First-principles data

1. Tl3BiTe3 [R3c]: a learned potential, Reuss's bound at 300 K, on a structure that the potential relaxed and DFT didn't Reuss bulk modulus at room temperature from a machine-learning interatomic potential 25.2 GPa
2. Li4BaZn4 [P-3m1]: r2SCAN meta-GGA magnetic moment per atom 0.00 μB/atom
3. RbAgNb2O6 [R3m]: r2SCAN meta-GGA total (electronic + ionic) dielectric constant 37.5
4. NbNi4 [I4/m]: DFT (PBE) density ρ 8.97 g/cc, formation energy with respect to competing phases 36 meV per atom, E_coh 5.42 eV/atom, total density of states (TDOS) at EF 1.24 per eV per atom
5. Bi4Re2O13 [P-1]: r2SCAN meta-GGA electronic part of the relative permittivity (εel) 4.52
6. SrSn3 [R3m]: r2SCAN meta-GGA V/N 29.4 Å³/atom
7. tellurium(IV) oxide [Pbcn]: r2SCAN meta-GGA calculated direct gap Eg^dir 2.98 eV; vs experiment: TeO2 (alpha-TeO2 (paratellurite), P41212): smallest direct gap 3.79 eV (powder, diffuse reflectance spectroscopy)
8. Sr2Ge2Bi [Cmmm]: r2SCAN+rVV10 magnetic moment per atom 0.00 μB/atom
9. CsGeClF2 [P21/m]: r2SCAN meta-GGA electronic part of the relative permittivity (εel) 2.76
10. ZrTeSe [P3m1]: r2SCAN+D4 width of the spectral range with hyperbolic behavior 0.00 eV, CIE 1976 a,b chroma 26, lightness L* 69, a* (redness/greenness) 7, b* (yellowness/blueness) 25, −Re(ε)/Im(ε) at a wavelength of 633 nm 0.22
11. Nd2CoAlO6 [P21/c]: r2SCAN+U formation energy from the elements -3.09 eV/atom
12. LiCu2S2 [I-42d]: r2SCAN meta-GGA magnetic moment per atom 0.00 μB/atom
13. Hg4ZrCl6 [P-31m]: r2SCAN+rVV10 width of the spectral range with hyperbolic behavior 1.16 eV, CIE 1976 a,b chroma 24, lightness L* 65, a* (redness/greenness) -2, b* (yellowness/blueness) 24, minimum plasma energy over polarizations 0.69 eV
14. potassium magnesium orthovanadate [Cmcm]: r2SCAN meta-GGA density ρ 3.18 g/cc, E_coh 5.26 eV/atom
15. orthorhombic Sr2Si [Pnma], start: r²SCAN: G0W0 from r2SCAN smallest direct quasiparticle gap from G0W0 on top of r2SCAN 0.94 eV, lowest direct bandgap relative to the fundamental bandgap (one-shot GW from r2SCAN) 0.00 eV
16. RbAgO2 [Cmcm]: HSE06 hybrid DFT calculated band gap 2.75 eV